DFT results

r²SCAN shifted to the HSE06 gap predicts that Ag3ZnF8 in Cm has a theoretical absorption threshold measured from the band-gap energy of 0.01 eV, a direct-transition absorption onset at α = 10 × 10⁴ cm⁻¹ of 2.28 eV, a direct absorption coefficient at 589 nm of 0.00 per μm and an ideal solar cell efficiency for a 0.5 μm thick absorber with direct absorption only of 17.3 %.
r²SCAN predicts that Ti2Nb6Rh in C2/m has a 3d orbital population per Ti atom (occupied states) of 2.8, a centroid of the occupied Ti 3d PDOS (E_F = 0) of -1.43 eV, a 4d orbital population per Nb atom (occupied states) of 4.3, a centroid of the occupied Nb 4d PDOS (E_F = 0) of -1.79 eV, a 4d orbital population per Rh atom (occupied states) of 8.2 and a centroid of the occupied Rh 4d PDOS (E_F = 0) of -3.22 eV.
r²SCAN+U+rVV10 gives MnIn6Cl8 in R-3 a nearest-neighbour bond length d(Mn–Cl) of 2.52 Å and a nearest-neighbour bond length d(In–Cl) of 2.82 Å.
r²SCAN+rVV10 gives WSe4At in P-1 a 5d orbital population per W atom (occupied states) of 4.9, an occupied W 5d band center relative to the valence band maximum of -3.05 eV, a 4p orbital population per Se atom (occupied states) of 4.1, an occupied Se 4p band center relative to the valence band maximum of -3.39 eV, a 6p orbital population per At atom (occupied states) of 5.2 and an occupied At 6p band center relative to the valence band maximum of -1.23 eV.
r²SCAN gives LiBaIrF6 in P312 an E_form of -2.80 eV/atom.
r²SCAN+U gives CaLaMnTiO6 in Pc an atomic volume of 11.7 A^3/atom.
r²SCAN predicts that ScHfZr4 in Immm has a size of the Hf NMR quadrupolar coupling C_Q of 66.6 MHz, a highest-frequency Hf NQR line of 13.5 MHz, a principal EFG component V_zz at the Zr site of -7.97 ×10²¹ V/m², a Zr quadrupolar asymmetry parameter η_Q of 0.03, a size of the Zr NMR quadrupolar coupling C_Q of 33.9 MHz and a highest-frequency Zr NQR line of 10.2 MHz.
r²SCAN predicts that CeFeH5 in Immm has a mean net atomic charge of Ce from Bader analysis of 1.87 e, a mean net atomic charge of Fe from Bader analysis of 0.46 e and a mean net atomic charge of H from Bader analysis of -0.47 e.
r²SCAN+U predicts that Ce3PuO4Cl4 in P4mm has a 5d orbital population per Ce atom (occupied states) of 1.2, an occupied Ce 5d band center relative to the valence band maximum of -4.75 eV, a 4f orbital population per Ce atom (occupied states) of 1.2, an occupied Ce 4f band center relative to the valence band maximum of -0.49 eV, a 6d orbital population per Pu atom (occupied states) of 1.2 and an occupied Pu 6d band center relative to the valence band maximum of -4.90 eV.
r²SCAN predicts that Rh4Ga21 in Cmce has a rhodium 4d density of states at the Fermi energy per eV per rhodium atom of 0.19, a gallium 4s density of states at the Fermi energy per eV per gallium atom of 0.059 and a gallium 4p density of states at the Fermi energy per eV per gallium atom of 0.17.
r²SCAN predicts that bismuth zinc oxyborate in Pba2 has a pressure derivative of the band gap of -8.2 meV/GPa, a theoretical ∂E_g/∂(ln V) of 0.84 eV, a theoretical change in the smallest direct energy gap per unit volumetric strain of 0.11 eV and a B of 102 GPa.
r²SCAN gives Ti4ZnGe7 in I-4m2 a titanium 3d density of states at the Fermi energy per eV per titanium atom of 0.83, a zinc 3d density of states at the Fermi energy per eV per zinc atom of 0.018, a germanium 4s density of states at the Fermi energy per eV per germanium atom of 0.010 and a germanium 4p density of states at the Fermi energy per eV per germanium atom of 0.11.
r²SCAN predicts that Nb2V3Rh in P63/mmc has an elastic modulus c11 of 318 GPa, an elastic modulus c12 of 150 GPa, an elastic modulus c13 of 163 GPa, an elastic modulus c33 of 350 GPa and an elastic modulus c44 of 78.6 GPa.
r²SCAN predicts that Co7Pt in Fm-3m has a 3d orbital population per Co atom (occupied states) of 7.7, a centroid of the occupied Co 3d PDOS (E_F = 0) of -2.94 eV, a 5d orbital population per Pt atom (occupied states) of 9.0 and a centroid of the occupied Pt 5d PDOS (E_F = 0) of -4.60 eV.
r²SCAN gives Ag2MnGeS4 in I-4 a magnetization M of 0.00 μB/atom.
r²SCAN+rVV10 predicts that C2H8Cl6CuNZr in P21/c has an elastic modulus c44 of 7.6 GPa, an elastic modulus c55 of 10.6 GPa, an elastic modulus c66 of 9.3 GPa, an elastic modulus c15 of 0.7 GPa, an elastic modulus c25 of -2.0 GPa and an elastic modulus c35 of -1.2 GPa.
r²SCAN gives Mn2B3 in Cmcm a bulk modulus B of 171 GPa.
r²SCAN gives ZrRh2Ir in P4/mmm a reflectivity for light of wavelength 450 nm of 55 %, a reflectivity for light of wavelength 550 nm of 46 %, a reflectivity for light of wavelength 633 nm of 62 % and a reflectivity for light of wavelength 650 nm of 62 %.
r²SCAN+U+rVV10 predicts that V2BrCl3 in C2/m has a m_e* along b of 1.6 m0 and an electron effective mass along c of 3.0 m0.
r²SCAN predicts that ScPt2Cu in I4/mmm has an average atomic basin volume of scandium from Bader analysis of 9.3 Å³, an average atomic basin volume of platinum from Bader analysis of 19.9 Å³ and an average atomic basin volume of copper from Bader analysis of 12.0 Å³.
r²SCAN shifted to the HSE06 gap predicts that KNa2FeH6 in P-1 has an index of refraction at 589 nm along a principal axis tilted 58° from b of 1.74, a refractive index for 589 nm light polarised at an angle of 30° to the a-axis of 1.74 and a n(589 nm) nearly ⊥ ab of 1.75.
r²SCAN+U predicts that FeCmTeO6 in P-31c has a nearest-neighbour bond length d(Te–O) of 1.93 Å, a nearest-neighbour bond length d(Fe–O) of 2.03 Å and a closest curium–oxygen separation of 2.38 Å.
r²SCAN gives MgPd6As4 in P-6m2 a principal EFG component V_zz at the Mg site of -0.22 ×10²¹ V/m², a Mg quadrupolar asymmetry parameter η_Q of 0.00, a size of the Mg NMR quadrupolar coupling C_Q of 1.08 MHz and a highest-frequency Mg NQR line of 0.323 MHz.
r²SCAN+rVV10 gives Sb3AsS6 in Cmc21 a conduction-band mass along the layers of 0.69 m0, a conduction-band density-of-states effective mass of 1.5 m0, an effective density of states for electrons at T = 300 K of 4.5e+19 cm^-3, a gap to the next-higher conduction band of 0.09 eV, a hole mass of 1.6 m0 and a hole eff. mass (in-plane) of 2.2 m0.
r²SCAN predicts that ScAg6Al6 in Immm has a reflectivity for light of wavelength 450 nm of 62 %, a reflectivity for light of wavelength 550 nm of 62 %, a reflectivity for light of wavelength 633 nm of 64 % and a reflectivity for light of wavelength 650 nm of 64 %.
HSE predicts that MnGa2S4 in I-4 has a theoretical E_g (direct) of 3.52 eV. When it is measured, the band gap is 3.75 eV (single crystal, along c, spectroscopic ellipsometry).
r²SCAN gives Gd2ReO5 in P4/n a pressure derivative of the band gap of -2.2 meV/GPa, a theoretical ∂E_g/∂(ln V) of 0.31 eV, a theoretical change in the smallest direct energy gap per unit volumetric strain of 0.31 eV, a normalized volume derivative of the magnetic moment, (V/M)(dM/dV) of 0.02 and a B of 142 GPa.
r²SCAN predicts that L12 CoPd3 has an interband ε_2 at 3 eV of 12 and an interband ε_2 at 5 eV of 5.1.
r²SCAN predicts that GaAmO3 in P63/mmc has a conduction-band density-of-states effective mass of 0.42 m0, an effective density of states for electrons at T = 300 K of 6.9e+18 cm^-3, a spacing of the two lowest conduction bands in the spin channel of the CBM of 0.05 eV, a hole mass of 3.3 m0, a valence-band density-of-states effective mass of 11 m0 and an effective DOS N_v (T = 300 K) of 9.7e+20 cm^-3.
r²SCAN gives BaIrGa4 in Pmma a maximum ρλ over the transport axes of 31.0 ×10⁻¹⁶ Ω m².
r²SCAN+rVV10 predicts that Na3CeZr2Te6 in C2/m has a density of states at the Fermi energy including spin-orbit interaction of 0.40 per eV per atom.
r²SCAN gives Mg3Ni8Sn in R3m an average interband ε₂ between 800 and 2500 nm of 45.